We ran HSE06 on TaAsTe in Immm and found that its density of states within about 0.2 eV of the Fermi level is 0.331 states/eV per atom.
When intermetallic Hf$_5$Pt$_4$Au in No. 123 is calculated with r2SCAN, the density of states within about 0.2 eV of the Fermi level is 0.807 states/eV per atom.
We ran PBEsol on D03 Mn$_3$Si (+1% biaxial strain in (001), no Poisson relaxation) (remark: doubtful) and found that its density of states within about 0.2 eV of the Fermi level is 0.933 states/eV per atom, its mean Fermi velocity is 1.794 10⁵ m/s, its spin polarisation near the Fermi level is 78.89 %, its largest spin moment on one atom is 2.352 μB, its energy relative to the unstrained cell is 2.866 meV/atom and its mean in-plane stress, positive in tension is 4.716 GPa. In experiments on unstrained Mn3Si (Fm-3m), the ordered moment is 0.19 μB (single crystal, for Mn, single-crystal neutron diffraction).
We ran HSE06 on palladium lead phosphide (Pd$_5$PbP) in No. 123 and found that its density of states within about 0.2 eV of the Fermi level is 0.269 states/eV per atom.
When intermetallic Cr$_2$Ir in No. 227 (-0.5% isotropic strain within the (001) plane) is calculated with optB86b-vdW, the density of states within about 0.2 eV of the Fermi level is 0.771 states/eV per atom.
When Na2IrF6 in P-31m (at 10 GPa) is calculated with rev-vdW-DF2, the density of states within about 0.2 eV of the Fermi level is 0.804 states/eV per atom, the spin polarisation near the Fermi level is -96.90 % and the largest spin moment on one atom is 0.690 μB.
We ran AM05 on B2 RhAl in Pm-3m (-2% biaxial strain in the (110) plane) and found that its density of states within about 0.2 eV of the Fermi level is 0.301 states/eV per atom and its mean Fermi velocity is 5.286 10⁵ m/s.
We ran LDA on scandium titanium phosphide (ScTiP$_2$) in No. 166 (fixed ScHfP$_2$ cell) and found that its density of states within about 0.2 eV of the Fermi level is 0.547 states/eV per atom and its mean Fermi velocity is 4.071 10⁵ m/s.
When Cu3Bi in P63/mmc (on the lattice of Cu3Sn) is calculated with PBEsol, the density of states within about 0.2 eV of the Fermi level is 0.266 states/eV per atom.
We ran vdW-DF-C09 on intermetallic LaPdAuSn$_2$ in No. 129 (+1.5% uniaxial deformation along [110]) and found that its density of states within about 0.2 eV of the Fermi level is 0.410 states/eV per atom, its energy relative to the unstrained cell is 1.140 meV/atom and its uniaxial stress, positive in tension is 1.006 GPa.
We ran r2SCAN on tin sulfide (Sn$_3$S) in No. 25 (+3% isotropic strain within the (001) plane) (remark: doubtful: the k-mesh, or the interpolation on it, may be too coarse) and found that its density of states within about 0.2 eV of the Fermi level is 0.361 states/eV per atom and its mean Fermi velocity is 8.171 10⁵ m/s.
When silver gold tin antimonide (Ag$_4$AuSnSb$_2$) in No. 115 is calculated with HSEsol, the density of states within about 0.2 eV of the Fermi level is 0.248 states/eV per atom.
We ran r2SCAN on intermetallic CoSn in No. 221 (fixed CoAl cell) and found that its density of states within about 0.2 eV of the Fermi level is 0.776 states/eV per atom, its mean Fermi velocity is 3.344 10⁵ m/s, its elastic constant C12 is 508.6 GPa and its elastic constant C44 is 194.8 GPa.
When intermetallic Ca$_2$LiAuIn$_4$ in No. 38 is calculated with PBEsol, the density of states within about 0.2 eV of the Fermi level is 0.357 states/eV per atom.
We ran r2SCAN+SOC on S2 Sb1 Sn1 Y4 in No. 10 (-2.4% biaxial strain in (010), no Poisson relaxation) and found that its density of states within about 0.2 eV of the Fermi level is 0.286 states/eV per atom.
When ScNi2 in Fd-3m (-1% uniaxial strain along [001]) is calculated with r2SCAN-L, the density of states within about 0.2 eV of the Fermi level is 0.722 states/eV per atom.
When intermetallic NbIrAgAl in No. 131 (fixed NbIrCuAl cell) is calculated with LDA, the density of states within about 0.2 eV of the Fermi level is 0.551 states/eV per atom.
When vanadium nickel silicide (VNiSi$_3$) in No. 65 is calculated with PBEsol, the density of states within about 0.2 eV of the Fermi level is 0.552 states/eV per atom, the spin polarisation near the Fermi level is 46.39 % and the largest spin moment on one atom is 1.016 μB.
We ran PBEsol on intermetallic Ag$_2$AuIn in No. 123 (fixed Ni$_2$AuIn cell) and found that its density of states within about 0.2 eV of the Fermi level is 0.245 states/eV per atom, its mean Fermi velocity is 12.94 10⁵ m/s, its shear modulus (Hill average) is 51.17 GPa, its Young's modulus (Hill average) is 146.4 GPa, its elastic constant C11 is 441.0 GPa and its elastic constant C12 is 272.6 GPa.
When S1 Se3 Ta1 V1 in No. 156 is calculated with r2SCAN+rVV10, the density of states within about 0.2 eV of the Fermi level is 0.541 states/eV per atom, the spin polarisation near the Fermi level is 45.76 % and the largest spin moment on one atom is 1.381 μB.
We ran PBEsol on Zr5WZn2 in I4/mmm and found that its density of states within about 0.2 eV of the Fermi level is 1.045 states/eV per atom, its shear modulus (Hill average) is 34.93 GPa, its Young's modulus (Hill average) is 95.33 GPa, its elastic constant C11 is 194.1 GPa, its elastic constant C12 is 79.69 GPa and its elastic constant C13 is 96.59 GPa.
We ran LDA on intermetallic TiPdPt$_6$ in No. 12 and found that its density of states within about 0.2 eV of the Fermi level is 1.051 states/eV per atom.
When intermetallic Pd$_2$CoIn in No. 123 is calculated with r2SCAN+rVV10, the density of states within about 0.2 eV of the Fermi level is 0.418 states/eV per atom, the mean Fermi velocity is 4.627 10⁵ m/s, the spin polarisation near the Fermi level is -50.42 % and the largest spin moment on one atom is 1.992 μB.
We ran PBEsol on intermetallic Ag$_3$Cu$_2$NiSn$_2$ in No. 160 (at 8 GPa) and found that its density of states within about 0.2 eV of the Fermi level is 0.307 states/eV per atom.
We ran r2SCAN+D3(BJ) on Pd3 Se5 Te1 in No. 146 and found that its density of states within about 0.2 eV of the Fermi level is 0.401 states/eV per atom.
When Ru6CoNi3 in P4mm is calculated with PBEsol (remark: doubtful), the density of states within about 0.2 eV of the Fermi level is 1.315 states/eV per atom and the largest spin moment on one atom is 0.881 μB.
We ran HSE06 on Ni1 P2 Si1 in No. 115 (+1% biaxial strain in (001), no Poisson relaxation) and found that its density of states within about 0.2 eV of the Fermi level is 0.243 states/eV per atom and its mean Fermi velocity is 7.690 10⁵ m/s.
When hafnium nickel silicide (Hf$_2$NiSi$_2$) in No. 12 is calculated with PBEsol, the density of states within about 0.2 eV of the Fermi level is 0.545 states/eV per atom, the shear modulus (Hill average) is 90.03 GPa, the Young's modulus (Hill average) is 230.8 GPa, the Poisson's ratio (Hill average) is 0.282, the longitudinal speed of sound in a polycrystal is 5.371 km/s and the transverse speed of sound in a polycrystal is 2.961 km/s.
When Zr6Al2PN in C2/m is calculated with r2SCAN, the density of states within about 0.2 eV of the Fermi level is 0.548 states/eV per atom.
We ran LDA on intermetallic TiRh$_3$ in No. 221 (shear strain of +3.6% between the [110] and [001] directions) and found that its density of states within about 0.2 eV of the Fermi level is 0.907 states/eV per atom, its mean Fermi velocity is 4.112 10⁵ m/s, its energy relative to the unstrained cell is 11.04 meV/atom and its shear stress is 7.169 GPa.
We ran PBEsol on C1 N1 Ti1 W1 in No. 160 and found that its density of states within about 0.2 eV of the Fermi level is 0.334 states/eV per atom and its mean Fermi velocity is 6.307 10⁵ m/s.
When intermetallic LaPtGa$_5$ in No. 123 is calculated with optB88-vdW (remark: doubtful), the density of states within about 0.2 eV of the Fermi level is 0.438 states/eV per atom.